Calculated properties

Q: What does anisotropic Eliashberg theory in PBEsol give for N5 Nb4 (I4/m)?
A: The critical temperature within the anisotropic Migdal–Eliashberg formalism is 8.2 K.

Task: estimate the anisotropic Eliashberg theory in PBEsol result for MnP-type PdGe (Pnma).
Answer: critical temperature within the anisotropic Migdal–Eliashberg formalism 0.0 K

Q: What does anisotropic Eliashberg theory in PBEsol give for D019 Mg0.25Cd0.75 (P6_3/mmc)?
A: The critical temperature within the anisotropic Migdal–Eliashberg formalism is 0.0 K.
Experimentally, it has a superconducting temperature of 0.185 K (DO_19).

Task: estimate the anisotropic Eliashberg theory in PBEsol result for C4 Ga1 V6 (Cmcm).
Answer: critical temperature within the anisotropic Migdal–Eliashberg formalism 0.0 K

Task: estimate the anisotropic Eliashberg theory in PBEsol result for As1 Nb1 Si1 (P4/nmm).
Answer: critical temperature within the anisotropic Migdal–Eliashberg formalism 0.0 K
Measurements on it find a superconducting temperature of 8.2 K (PbFCl type).

Task: estimate the anisotropic Eliashberg theory in PBEsol result for Ba1 Cd4 Ge2 (Cmmm).
Answer: critical temperature within the anisotropic Migdal–Eliashberg formalism 0.2 K

Task: estimate the anisotropic Eliashberg theory in PBEsol result for rock salt ScS (Fm-3m).
Answer: critical temperature within the anisotropic Migdal–Eliashberg formalism 6.2 K
Measurements on ScS (Fm-3m) find a superconducting temperature of 4.8 K (by specific heat, on a polycrystal).

Q: What does anisotropic Eliashberg theory in PBEsol give for Si1 Zr2 (I4/mcm)?
A: The critical temperature within the anisotropic Migdal–Eliashberg formalism is 0.0 K.

Task: estimate the anisotropic Eliashberg theory in PBEsol result for pyrite CuS2.
Answer: critical temperature within the anisotropic Migdal–Eliashberg formalism 1.3 K
In experiments on CuS2 (Pa-3), the superconducting temperature is 1.5 K (by resistivity and heat capacity, on a single crystal).

Task: estimate the anisotropic Eliashberg theory in PBEsol result for Zr4CuGe (I422).
Answer: critical temperature within the anisotropic Migdal–Eliashberg formalism 4.1 K

Task: estimate the anisotropic Eliashberg theory in PBEsol result for As3 Ge2 Si1 (P-3m1).
Answer: critical temperature within the anisotropic Migdal–Eliashberg formalism 6.0 K

Task: estimate the anisotropic Eliashberg theory in PBEsol result for ThNbC2 (Pnma).
Answer: critical temperature within the anisotropic Migdal–Eliashberg formalism 0.4 K

Task: estimate the anisotropic Eliashberg theory in PBEsol result for Ca1 N3 Ti2 (P-3m1).
Answer: critical temperature within the anisotropic Migdal–Eliashberg formalism 6.9 K

Task: estimate the anisotropic Eliashberg theory in PBEsol result for SnAsTe3 (R3m) (remark: relaxed again to a c axis 7% shorter than its try's).
Answer: critical temperature within the anisotropic Migdal–Eliashberg formalism 2.5 K

Task: estimate the anisotropic Eliashberg theory in PBEsol result for N2 Sc1 Zr1 (R-3m).
Answer: critical temperature within the anisotropic Migdal–Eliashberg formalism 2.1 K

Q: What does anisotropic Eliashberg theory in PBEsol give for Ba3 Ga1 Zn1 (Cmcm)?
A: The critical temperature within the anisotropic Migdal–Eliashberg formalism is 0.0 K.

Task: estimate the anisotropic Eliashberg theory in PBEsol result for La7 Rh5 (Cm).
Answer: critical temperature within the anisotropic Migdal–Eliashberg formalism 1.6 K

Task: estimate the anisotropic Eliashberg theory in PBEsol result for TmRu2 (P63/mmc).
Answer: critical temperature within the anisotropic Migdal–Eliashberg formalism 6.9 K

Q: What does anisotropic Eliashberg theory in PBEsol give for C4 Ga1 Zr3 (Pm-3m)?
A: The critical temperature within the anisotropic Migdal–Eliashberg formalism is 6.0 K.

Task: estimate the anisotropic Eliashberg theory in PBEsol result for V6RhCu (Pm-3).
Answer: critical temperature within the anisotropic Migdal–Eliashberg formalism 1.6 K